With SevenNet-0+D3(BJ) (machine-learned potential), we obtain for hexagonal gadolinia [P-3m1] (+1.6% strain applied along the [0001] axis) an energy relative to the unstrained structure of 1.259 meV/atom and a uniaxial normal stress (compression negative) of 1.835 GPa.
As measured, unstrained GaP (F-43m) has a highest zone-centre phonon of 364.2 cm⁻¹ (far-infrared ellipsometry). With DFT (PBE), we obtain for GaP (gallium(III) phosphide) [P6<sub>3</sub>mc] (constrained to the GaAs lattice) (remark: without LO-TO splitting) a highest-frequency Γ mode without LO–TO splitting of 300 1/cm.
With DFT (PBE), we obtain for WTiO<sub>4</sub> [Pnc2] (remark: doubtful: it includes the strain energy of another functional's geometry) an E<sub>f</sub> of -2.4 eV atom⁻¹.
Calculations on BaSc<sub>2</sub>SnO<sub>6</sub> [R32] (12 GPa) with DFT (LDA) yield a computed minimum direct band gap of 1.299 eV.
Calculations on Zr<sub>4</sub>WSi<sub>5</sub> [R-3m] with PET-MAD-S 1.6 (machine-learned potential) yield an incompressibility of 131 GPa.
Calculations on GaSc2N3 [I4/mmm] with DFT (PBE) yield a C<sub>33</sub> of 328.6 GPa, a C<sub>44</sub> of 150.5 GPa, a ν<sub>H</sub> of 0.219, a polycrystalline longitudinal sound velocity of 8.587 km s⁻¹, a transverse wave speed c<sub>T</sub> in a polycrystalline solid of 5.150 km s⁻¹ and a Debye temperature Θ<sub>D</sub> from the average sound velocity of 761.2 K.
With DFT (r2SCAN), we obtain for Hg3STe2 [P3m1] (on the lattice of Cd3STe2) a density of states within about 0.2 eV of the Fermi energy of 0.046 states/eV per atom.
Calculations on Cr<sub>2</sub>Au [I4/mmm] (constrained to the Cr<sub>2</sub>Tl lattice) with DFT (r2SCAN) yield a density of states within about 0.2 eV of the Fermi energy of 1.212 states/eV per atom and a Fermi-surface average of v<sub>F</sub> of 2.783 10⁵ m/s.